Computed values

Q: What does PBE give for SrGaGeH (space group #156)?
A: The density is 4.834 g/cm³, the lattice constant a is 4.265 Å, the lattice constant c is 5.037 Å and the mean distance from the Sr site to its 3 nearest neighbours is 2.499 Å.

Task: estimate the PBE result for a two-dimensional (2D) nanosheet of MoReS$_{2}$Te$_{2}$ (+2.4% uniaxial strain along a shortest lattice vector, other dimensions held).
Answer: density of states within about 0.2 eV of the Fermi level 0.573 states/eV per atom

Task: estimate the PBE result for Hg$_{2}$SeTe (space group #166).
Answer: lattice constant a 4.216 Å, lattice constant c 20.80 Å, density 9.457 g/cm³ and mean distance to the nearest neighbour 2.961 Å

Task: estimate the PBEsol result for tetragonal Sr$_{3}$Ru$_{2}$O$_{7}$.
Answer: net moment 0.29 μB per atom

Task: estimate the PBE result for the Pd-Ni compound PdNi$_{3}$ (space group #65).
Answer: calculated band gap 0.00 eV

Task: estimate the PBEsol result for the tungsten titanium vanadium selenide W$_{2}$TiVSe$_{8}$ (space group #35).
Answer: volume 21.1 Å³ per atom

Task: estimate the PBE+D3(BJ) result for NbOI$_{2}$ (space group #5) (-2% uniaxial strain along [001]) (remark: without LO-TO splitting).
Answer: top optical phonon 429 cm⁻¹
Experiment gives unstrained NbOI2 (C2) a highest zone-centre phonon of 612 cm⁻¹ (Raman).

Task: estimate the PET-OMat-S (machine-learned potential) result for the lead tin selenide Pb$_{3}$SnSe$_{4}$ (space group #65).
Answer: volume 29.5 Å³ per atom

Task: estimate the PBE result for perovskite KTaO$_{3}$ (+1.6% biaxial strain in the (111) plane).
Answer: lowest optical phonon at the zone centre (negative if imaginary) -147.4 cm⁻¹

Q: What does MACE-MPA-0 (machine-learned potential) give for W3Ti2Al4 (space group C222)?
A: The energy of formation is -0.02 eV per atom.

Q: What does rVV10 give for MoAsF (space group #160) (+1.5% uniaxial strain along [1-100]) (remark: doubtful)?
A: The mean electron mass is 1.07 electron masses.

Q: What does PBE+D3(BJ) give for Sb2Se2Te (space group R-3m) (+2% biaxial strain in the (0001) plane)?
A: The strain normal to the (0001) plane is -2.229 %.

Q: What does LDA give for LiNbO3-type LiTaO$_{3}$?
A: The volume is 10.2 Å³ per atom.
Experimentally, it has a volume of 10.57 Å³/atom (293 K, diffraction).

Task: estimate the PET-MAD-S 1.6 (machine-learned potential) result for rock-salt ScN (space group #225) (on the lattice of HfN).
Answer: bulk modulus 170 GPa
In experiments on ScN (Fm-3m), the bulk modulus is 221 GPa (powder, synchrotron XRD in a diamond anvil cell to 53.9 GPa).

Q: What does PBE+D3(BJ) give for In$_{2}$SbAsSeTe$_{5}$ (space group #6) (-1% biaxial strain in the (001) plane)?
A: The density of states within about 0.2 eV of the Fermi level is 0.238 states/eV per atom, the energy relative to the unstrained cell is 1.245 meV/atom and the mean in-plane stress, positive in tension is -0.697 GPa.

Task: estimate the WC result for the titanium aluminum carbide TiAlC$_{2}$ (space group #123).
Answer: density of states within about 0.2 eV of the Fermi level 0.520 states/eV per atom and mean Fermi velocity 4.266 10⁵ m/s

Q: What does PBE give for the hafnium tin selenide HfSnSe$_{4}$ (space group #115) (at 0.5 GPa)?
A: The density of states within about 0.2 eV of the Fermi level is 0.212 states/eV per atom.

Task: estimate the WC result for PbZnSSe (space group #156).
Answer: calculated band gap 0.74 eV

Q: What does SevenNet-0 (machine-learned potential) give for the magnesium zinc oxide Mg$_{2}$Zn$_{3}$O$_{5}$ (space group #160)?
A: The volume is 12.4 Å³ per atom.

Q: What does PBEsol give for tetragonal YOCl (space group #129) (on the lattice of PrOCl)?
A: The elastic constant C33 is 21.16 GPa, the elastic constant C44 is 11.96 GPa, the Poisson's ratio (Hill average) is 0.282, the longitudinal speed of sound in a polycrystal is 3.459 km/s, the transverse speed of sound in a polycrystal is 1.905 km/s and the elastic Debye temperature is 242.3 K.

Q: What does LDA give for the Ir-Cu-Sn compound IrCu$_{2}$Sn (space group #160) (at 2.5 GPa)?
A: The density of states within about 0.2 eV of the Fermi level is 0.258 states/eV per atom.

Q: What does r2SCAN give for Ag$_{3}$V$_{2}$SbO$_{6}$ (space group #12)?
A: The net moment is 0.00 μB per atom.

Task: estimate the LDA result for Pb2ZrTiO6 (space group Amm2).
Answer: calculated smallest direct gap 2.224 eV

Task: estimate the GFN1-xTB (tight binding) result for B$_{2}$NP (space group #160) (Pm order with 50% unlike pairs).
Answer: volume 9.0 Å³ per atom